Simulation summary

## BaLaSmCuO5 in Cmmm
r2SCAN+rVV10 results
remark: 4f moments left out; the magnetic order is undecided
net magnetization: 0.11 μB/atom

## Ti10Ga3As3 in P-62m, hexagonal
DFT (r2SCAN) results
minimum over directions of the phonon-limited resistivity ρ at room temperature (r2SCAN, with SOC correction if any): 44.23 μΩ cm

## HfCu4Cd in F-43m
DFT (r2SCAN) results
λ⟨ω²⟩ (r2SCAN): 19 meV²
logarithmic moment ω_log of the Eliashberg spectral function at the r2SCAN level: 13.9 meV

## zinc-blende BeSe in F-43m
DFT (r2SCAN) results
bulk modulus: 80 GPa
experimental value: bulk modulus = 92.2 GPa (zinc blende (B3), powder, 300 K)

## ilmenite-type lithium niobate in R-3, rhombohedral
r2SCANh results
atomic volume: 11.1 A^3/atom
experimental value: volume = 11.26 Å³/atom (diffraction)

## Sn2Te in Cmcm, orthorhombic, (010)-oriented surface
r2SCAN+rVV10 results
surface energy per unit area: 0.19 J m⁻²

## LaN2 in C2/c, monoclinic
DFT (r2SCAN) results
N EFG Vzz: 2.02 10²¹ V/m²
ηQ(N): 0.69
ν_+(¹⁴N): 0.921 MHz

## Mg4Zr3 in I4/mmm, tetragonal
DFT (r2SCAN) results
remark: the magnetic order is undecided
net magnetization: 0.08 μB/atom

## GaSiAs in Imm2, orthorhombic
TASK results
theoretical electronic band gap: 1.60 eV

## Cu2ZnSiS4 in Pmn21
Pollmann-Büttner model on r2SCAN+rVV10, with the ions' screening results
direct exciton binding energy including phonon screening: 0.0421 eV
exciton radius for the direct transition with phonon screening: 19.4 angstrom

## MgTi2N3 in P-3m1
isotropic Eliashberg theory in r2SCAN results
isotropic Eliashberg Tc: 12.1 K

## CdAlSbTe in R3m, rhombohedral
Boltzmann equation in r2SCAN results
off-diagonal share of the lattice thermal conductivity at room temperature from r2SCAN Boltzmann transport: 0.55 %
ratio of κL in the most conductive direction to that in the least conductive at room temperature (Boltzmann transport, r²SCAN): 1.39
lowest principal lattice thermal conductivity at room temperature from the phonon Boltzmann equation with r2SCAN force constants: 7.01 W m⁻¹ K⁻¹
average phonon linewidth-to-frequency ratio at room temperature from the Boltzmann transport equation with r2SCAN: 0.86 %
orientationally averaged κ_lat at room temperature from r2SCAN: 8.8 W m⁻¹ K⁻¹